DFT results

Crystal  Symmetry  Method  Remark  Result  measured
Cu2O  Pn-3m  PBEsol  -  Hill shear modulus 5.32 GPa; VRH-averaged elastic modulus E 15.75 GPa; C11 142.8 GPa; C12 125.4 GPa; C44 3.78 GPa  shear modulus 10.3 GPa (Cu2O type, 293 K, Hill average from single-crystal elastic constants, ultrasonic pulse), Young's modulus 30.12 GPa (cuprite, 293 K), C11 121 GPa (cuprite, simple cubic, quoted earlier experiment), C12 108.6 GPa (cuprite, 293 K), C44 12.1 GPa (pulse-echo)
Al4PAs3  Cc, #9  PET-OMAD-S (machine-learned potential)  -  Hill shear modulus 37.27 GPa; VRH-averaged elastic modulus E 95.14 GPa; ω_max(Γ) of the simulation cell 408.5 1/cm; relative energy taking the Cm atomic ordering with 42% unlike-species pairs as zero 0.038 meV per atom  -
KAgTe  P4/nmm, #129  PET-MAD-S 1.6+D3(BJ) (machine-learned potential)  -  Hill shear modulus 13.08 GPa; VRH-averaged elastic modulus E 34.10 GPa; C11 54.37 GPa; C12 10.08 GPa; C13 21.76 GPa; C33 44.16 GPa  -
AgCu5Sn2  Pm, #6  PET-MAD-S 1.6 (machine-learned potential)  -  Hill shear modulus 34.02 GPa; VRH-averaged elastic modulus E 92.29 GPa  -
Al4Ga3As7  R3m, #160  MACE-MPA-0 (machine-learned potential)  -  Hill shear modulus 34.51 GPa; VRH-averaged elastic modulus E 89.95 GPa; C11 131.8 GPa; C12 53.76 GPa; C13 43.99 GPa; C33 138.6 GPa  -
thallium gallium sulfide  P-6m2, #187  PET-OMat-S+D3(BJ) (machine-learned potential)  -  Hill shear modulus 16.87 GPa; VRH-averaged elastic modulus E 42.96 GPa; C11 77.90 GPa; C12 24.87 GPa; C13 12.49 GPa; C33 44.04 GPa  -
Ca3TiO5  I4/mcm, #140  MACE-MPA-0 (machine-learned potential)  -  Hill shear modulus 38.60 GPa; VRH-averaged elastic modulus E 101.0 GPa; C11 145.3 GPa; C12 43.64 GPa; C13 63.22 GPa; C33 167.6 GPa  -
PtPdSi2  Pmn21  PET-OMat-S (machine-learned potential)  -  Hill shear modulus 64.90 GPa; VRH-averaged elastic modulus E 171.2 GPa; Poisson's ratio (Hill) 0.319; longitudinal wave velocity of the polycrystalline aggregate 5.001 km/s; polycrystalline transverse sound velocity 2.579 km/s; θD from elastic constants 346.9 K  -
alpha-Sn  Fd-3m  GFN1-xTB (tight binding)  -  Hill shear modulus 17.01 GPa; VRH-averaged elastic modulus E 46.55 GPa; C11 74.83 GPa; C12 50.83 GPa; C44 21.49 GPa; Poisson's ratio (Hill) 0.368  C11 69 GPa (gray tin, 300 K), C12 29 GPa (diamond), C44 36.2 GPa (semiconducting form); Sn (I41/amd): Young's modulus 54.3 GPa (polycrystal, 291 K, cast, static or longitudinal vibrations); Sn (tetragonal, I41/amd): shear modulus 18 GPa (298 K); Sn (β (white), I41/amd): Poisson's ratio 0.332
Mg2PCl  R3m  MACE-MPA-0 (machine-learned potential)  -  Hill shear modulus 8.59 GPa; VRH-averaged elastic modulus E 23.58 GPa; C11 63.14 GPa; C12 40.51 GPa; C13 13.58 GPa; C33 37.40 GPa  -
sylvite (muriate of potash)  -  PBE+D3  -  Hill shear modulus 9.13 GPa; VRH-averaged elastic modulus E 22.88 GPa; C11 35.22 GPa; C12 5.57 GPa; C44 6.53 GPa  shear modulus 9.4 GPa (sylvite, 298 K, isotropic average), Young's modulus 25 GPa (cubic, 293 K, polycrystalline average calculated from single-crystal elastic data), C11 40.5 GPa (sylvite, single crystal, 298 K), C12 6.9 GPa (cubic, single crystal, 298 K, adiabatic), C44 6.25 GPa (rocksalt)
YGaN2  R-3m  PET-MAD-S 1.6 (machine-learned potential)  -  Hill shear modulus 60.11 GPa; VRH-averaged elastic modulus E 162.7 GPa; C11 327.2 GPa; C12 138.6 GPa; C13 94.20 GPa; C33 351.1 GPa  -
MnCoAs4  P2/m, #10  SevenNet-0 (machine-learned potential)  -  Hill shear modulus 37.16 GPa; VRH-averaged elastic modulus E 102.3 GPa; Poisson's ratio (Hill) 0.376; longitudinal wave velocity of the polycrystalline aggregate 5.071 km/s; polycrystalline transverse sound velocity 2.258 km/s; θD from elastic constants 302.9 K  -
lutetium mononitride  Fm-3m, #225  PET-OMAD-S (machine-learned potential)  -  Hill shear modulus 141.8 GPa; VRH-averaged elastic modulus E 325.8 GPa; C11 332.6 GPa; C12 65.35 GPa; C44 147.6 GPa; Poisson's ratio (Hill) 0.148  -
copper(II) oxide  P42/mnm, #136  PET-OMat-S (machine-learned potential)  doubtful: the cell is unstable against strain in DFT  Hill shear modulus 9.82 GPa; VRH-averaged elastic modulus E 28.75 GPa; C11 174.8 GPa; C12 110.7 GPa; C13 111.3 GPa; C33 165.4 GPa  CuO (C2/c): shear modulus 47 GPa (polycrystal, measured elastic data extrapolated to full density), Young's modulus 125 GPa (polycrystal, measured elastic data extrapolated to full density)
CdSe  Fm-3m  r²SCAN  -  Hill shear modulus 32.82 GPa; VRH-averaged elastic modulus E 85.23 GPa; C11 119.8 GPa; C12 45.68 GPa; C44 30.26 GPa; Poisson's ratio (Hill) 0.298  CdSe (P63mc): shear modulus 15.3 GPa, Young's modulus 42 GPa, Poisson's ratio 0.38 (polycrystal, 295 K, from pulse-echo speeds of sound)
Ga2AlSbAs2  P3m1, #156  PBE  -  Hill shear modulus 32.80 GPa; VRH-averaged elastic modulus E 81.96 GPa; C11 99.99 GPa; C12 34.08 GPa; C13 26.48 GPa; C33 116.6 GPa  -
CrSi2  P6422  PET-OMat-S (machine-learned potential)  -  Hill shear modulus 137.5 GPa; VRH-averaged elastic modulus E 334.9 GPa; C11 388.3 GPa; C12 79.33 GPa; C13 123.2 GPa; C33 353.3 GPa  shear modulus 153.3 GPa (single crystal), Young's modulus 347 GPa, C11 372.2 GPa (single crystal), C12 45.3 GPa (single crystal), C13 82.6 GPa (single crystal), C33 385.2 GPa (single crystal)
PbZnTe2  R-3m, #166  MACE-MPA-0 (machine-learned potential)  -  Hill shear modulus 10.49 GPa; VRH-averaged elastic modulus E 29.22 GPa; C11 55.16 GPa; C12 43.66 GPa; C13 34.65 GPa; C33 73.38 GPa  -
TaNb3N4  Cmmm, #65  PET-OMat-S (machine-learned potential)  -  Hill shear modulus 59.50 GPa; VRH-averaged elastic modulus E 166.6 GPa  -
LiZn3SbO6  R-3c, #167  MACE-MPA-0 (machine-learned potential)  -  Hill shear modulus 49.66 GPa; VRH-averaged elastic modulus E 132.1 GPa; C11 220.4 GPa; C12 109.4 GPa; C13 83.43 GPa; C33 184.5 GPa  -
open-framework Si (Si24)  Cmcm  LDA  -  Hill shear modulus 46.22 GPa; VRH-averaged elastic modulus E 116.7 GPa; energy difference ΔE relative to the diamond-type (A4) structure 103.3 meV per atom; Poisson's ratio (Hill) 0.263; empirical Vickers hardness estimate 6.980 GPa  Si (Fd-3m): shear modulus 66.2 GPa, Young's modulus 165 GPa (single crystal, whisker), microindentation hardness 1150 kgf/mm²; Si (amorphous): Poisson's ratio 0.22 (298 K)
VMo7N8  P3m1, #156  SevenNet-0 (machine-learned potential)  -  Hill shear modulus 128.5 GPa; VRH-averaged elastic modulus E 343.4 GPa; C11 484.7 GPa; C12 270.5 GPa; C13 246.5 GPa; C33 672.0 GPa  -
marcasite-type osmium diphosphide  -  PBEsol  -  Hill shear modulus 164.4 GPa; VRH-averaged elastic modulus E 397.6 GPa; Poisson's ratio (Hill) 0.209; longitudinal wave velocity of the polycrystalline aggregate 6.827 km/s; polycrystalline transverse sound velocity 4.140 km/s  -